As measured, MgRh (Pm-3m) has a volume of 14.88 Å³/atom (diffraction). B2 MgRh was studied in BLYP, where its average volume per atom equals 16 Å3/atom.